| Compound | Space group | System | measured | Functional | Remark | Result |
|---|---|---|---|---|---|---|
| Pt2SbP7F24 | R3m | (01-12) surface | - | r²SCAN+rVV10 | - | surface energy 0.11 J/m2 |
| triclinic Ir<sub>2</sub>PdRuTe<sub>8</sub> | P-1 | - | - | r²SCAN+rVV10 | - | shear modulus 48 GPa; Young's modulus 123 GPa |
| orthorhombic WO<sub>3</sub> (tungstic oxide) | Pmn2<sub>1</sub> | - | WO3 (P21/c): volume 13.22 Å³/atom (diffraction) | DFT-r2SCAN | - | volume 15.1 Å³/atom |
| hexagonal Mo<sub>3</sub>N<sub>6</sub>Ta | P6<sub>3</sub>/mcm | - | - | DFT-r2SCAN | - | density 8.28 g/cm³; energy above competing phases -23 meV/atom; cohesive energy 6.11 eV/atom; states at Fermi level 0.20 per eV per atom |
| monoclinic CuKLiO<sub>4</sub>P | C2 | - | - | DFT-HSE06 | - | volume 12.1 Å³/atom |
| Tb2OSeF2 | P63/m | - | - | DFT-r2SCAN | 4f moments left out | magnetic moment 0.00 μB/atom |
| tetragonal SiV<sub>2</sub>W | P4<sub>2</sub>/mmc | - | - | DFT-r2SCAN | - | formation energy -0.42 eV/atom |
| monoclinic C<sub>7</sub>F<sub>5</sub>N<sub>2</sub>S<sub>2</sub> | C2/c | hydrogen interstitial (H<sub>i</sub>) | - | r²SCAN+rVV10, against HSE06's band edges | - | defect's deepest level, from the nearer band edge 0.17 eV; defect's donor level, below the conduction-band bottom 1.65 eV; defect's acceptor level, above the valence-band top 0.17 eV; formation energy of interstitial H⁺ at the valence-band top 0.66 eV |
| tetragonal HgMg<sub>24</sub>O<sub>32</sub>Zn<sub>7</sub> | P4/mmm | - | - | DFT-HSE06 | - | theoretical band gap 3.74 eV |
| Li2SnO3 | C2/c | - | - | DFT-r2SCAN | - | magnetic moment 0.00 μB/atom |
| (10-10)-oriented trigonal Al<sub>29</sub>H<sub>3</sub>In<sub>6</sub>P<sub>36</sub> surface | P3m1 | - | - | DFT-r2SCAN | - | surface energy 0.77 J/m2 |
| trigonal C<sub>7</sub>Si<sub>2</sub>Zr<sub>8</sub> | P-3m1 | - | - | DFT-r2SCAN | - | density 6.14 g/cm³; cohesive energy 7.27 eV/atom; states at Fermi level 0.231 per eV per atom |
| (01-18)-oriented rhombohedral C<sub>4</sub>TaWZr<sub>2</sub> surface | R-3m | - | - | DFT-r2SCAN | - | work function 3.40 eV |
| triclinic Ti(IO<sub>3</sub>)<sub>4</sub> (titanium(IV) iodate) | P-1 | (001) surface | - | r²SCAN+rVV10 | - | semilocal electron affinity 5.18 eV; semilocal ionisation energy 7.95 eV |
| LaZr2N4 | Pnma | neutral N vacancy, N-rich | - | DFT-r2SCAN | - | formation energy -3.70 eV |
| Mg5Cd3Hf3SnO16 | P1 | - | - | DFT-HSE06 | - | theoretical least direct gap 4.45 eV |
| hexagonal CrPV | P-62m | - | - | DFT-PBEsol | - | volume 11.6 Å³/atom |
| NbPS | Immm | - | volume 16.08 Å³/atom (diffraction) | DFT-r2SCAN | - | volume 16.4 Å³/atom |
| WFe2Be3 | P6/mmm | - | - | DFT-PBEsol | - | magnetic moment 0.00 μB/atom |
| trigonal CTi<sub>3</sub> | P-3m1 | - | - | DFT-PBEsol | - | volume 13.9 Å³/atom |
| hexagonal C<sub>12</sub>Hf<sub>6</sub>KO<sub>6</sub>RbTi<sub>9</sub> | P-6c2 | - | - | DFT-r2SCAN | - | formation energy -1.64 eV/atom |
| monoclinic BiNaNiO<sub>6</sub>W | P2<sub>1</sub> | - | - | DFT-HSE06 | - | theoretical band gap 3.66 eV |
| tetragonal Al<sub>3</sub>GeNa | P4/nmm | - | - | r²SCAN+rVV10 | - | volume 18.7 Å³/atom |
| Nb3Ni2Si | Cmcm | (010) surface, no spin | - | DFT-r2SCAN | - | surface energy 2.49 J/m2 |
| Cu2MgSiTe4 | I-42m | H_i | - | the study of a defect in HSE06 (with r²SCAN+rVV10's lattice and size correction) | - | defect's donor level by HSE06, below the conduction-band bottom 1.11 eV; defect's acceptor level by HSE06, above the valence-band top 0.54 eV; defect's deepest level by HSE06, from the nearer band edge 0.54 eV; formation energy of interstitial H⁺ at the valence-band top, from H2 gas, by HSE06 1.38 eV |
| monoclinic O<sub>4</sub>Pr<sub>2</sub>SiTe | P2<sub>1</sub>/c | - | volume 17.40 Å³/atom (diffraction) | DFT-r2SCAN | - | volume 17.8 Å³/atom |
| CsZr2As3 | R-3m | - | - | DFT-r2SCAN | - | magnetic moment 0.00 μB/atom |
| trigonal P<sub>2</sub>S<sub>27</sub>Ti<sub>13</sub> | P3 | - | - | HSE06+D3 | - | magnetic moment 0.00 μB/atom |
| Ti3VGa4 | Pmma | - | - | DFT-r2SCAN | - | formation energy -0.47 eV/atom |
| Ti12O23(O2) | Cm | - | - | DFT-HSE06 | - | theoretical least direct gap 3.96 eV |
| rhombohedral Ca<sub>3</sub>CuLiO<sub>6</sub> | R-3c | - | - | DFT-r2SCAN | - | formation energy -2.17 eV/atom |
| cubic BLaLiPd<sub>6</sub> | F-43m | - | - | DFT-PBEsol | - | bulk modulus 141 GPa |